PBE+SOC gives Zr2CN (R-3m) (under biaxial strain of -1.5% in the (0001) plane) a theoretical VBM–CBM gap of 0.00 eV. GGA-PBEsol predicts that Ta2O5 (tantalum(V) oxide) (Cmmm) has a theoretical VBM–CBM gap of 2.00 eV. As measured, Ta2O5 (phase not stated) has a band gap of 4.2 eV (300 K). r2SCAN+rVV10 predicts that ordered Mg0.75Zn0.25O (Cmmm) has a theoretical VBM–CBM gap of 3.88 eV. PBE0@PBE predicts that potassium magnesium hydride (K2MgH4) (I4/mmm) has a theoretical VBM–CBM gap of 5.27 eV. PBE0@PBE gives ordered ZrBr2.5Cl1.5 (P1) (under biaxial strain of +2.4% in the (010) plane) a theoretical VBM–CBM gap of 5.07 eV. HSE predicts that strontium barium titanium oxide (SrBaTi2O6) (P4/mmm) (at the lattice parameters of SrBaHf2O6) has a theoretical VBM–CBM gap of 2.69 eV. As measured, SrBaTi2O6 (alloy, Pm-3m) has a band gap of 3.46 eV (film, optical absorption edge). HSE predicts that CsRbAgAsCl6 (F-43m) has a theoretical VBM–CBM gap of 2.08 eV. GGA-PBE predicts that iridium platinum silicide (IrPt3Si4) (Pm) (under biaxial strain of -0.75% in the (001) plane) has a theoretical VBM–CBM gap of 0.00 eV. GW (G0W0 from PBE) gives SrTiO3 (Amm2) a theoretical VBM–CBM gap of 3.48 eV. Experiment gives SrTiO3 (Pm-3m) a band gap of 3.1 eV (powder, diffuse reflectance). HSEsol gives barium strontium titanium oxide (Ba2SrTi3O9) (P4mm) a theoretical VBM–CBM gap of 3.23 eV. HSE predicts that zinc-blende titanium monocarbide (F-43m) has a theoretical VBM–CBM gap of 1.14 eV. LDA (VWN) gives β-bismuth(I) iodide a theoretical VBM–CBM gap of 0.52 eV. In experiments on it, the band gap is 0.09 eV (ARPES). LDA gives lead hafnium tantalum oxide (Pb2HfTaO6) (Fm-3m) a theoretical VBM–CBM gap of 0.00 eV. PBEsol+D3(BJ) gives tin copper oxide (SnCuO2) (P4mm) a theoretical VBM–CBM gap of 0.00 eV. GW (G0W0 from PBE) gives zinc-blende SiGe (F-43m) (+0.75% biaxial strain in the (001) plane) a theoretical VBM–CBM gap of 0.87 eV. In experiments on Si0.5Ge0.5 (alloy, amorphous), the optical gap is 1.45 eV (film, hydrogenated a-Si,Ge:H, about 50 at.% Ge, glow discharge, Tauc plot). GGA-PBE gives CsMgI3 (cesium magnesium triiodide) (P63/mmc) (at the lattice parameters of CsMnI3) a theoretical VBM–CBM gap of 3.17 eV. In experiments on unstrained CsMgI3 (CsNiCl3 type, P63/mmc), the band gap is 4.8 eV (approximate value). GGA-PBE gives copper indium aluminum oxide (Cu2InAlO4) (P2/m) a theoretical VBM–CBM gap of 0.94 eV. LDA gives B6N5P (P-6m2) (under 4 GPa pressure) (remark: doubtful: the gap is so narrow that the bands may be crossed or inverted) a theoretical VBM–CBM gap of 0.13 eV. r²SCAN gives Ga2SeS (P63mc) (+1.5% biaxial strain in the (0001) plane) a theoretical VBM–CBM gap of 1.33 eV. HSE06@PBE predicts that ordered Mg0.5Zn0.5O (Pmn21) has a theoretical VBM–CBM gap of 3.53 eV. In experiments on Mg0.5Zn0.5O (alloy, P63mc), the band gap is 4.5 eV (film). GGA-PBE gives Ba3NP (Pm-3m) (remark: doubtful: so small a gap may close between the k-points) a theoretical VBM–CBM gap of 0.04 eV. GGA-PBE gives SnSi3CGe3 (Cm) (+1.5% uniaxial strain along [010], other dimensions held) a theoretical VBM–CBM gap of 0.00 eV. r2SCAN+SOC predicts that a freestanding sheet of PbSeO3 (lead(II) selenite) (-1.5% in-plane biaxial strain) has a theoretical VBM–CBM gap of 4.04 eV. GGA-PBE gives Y2Se2Te (I-4m2) (under 2 GPa pressure) a theoretical VBM–CBM gap of 0.33 eV.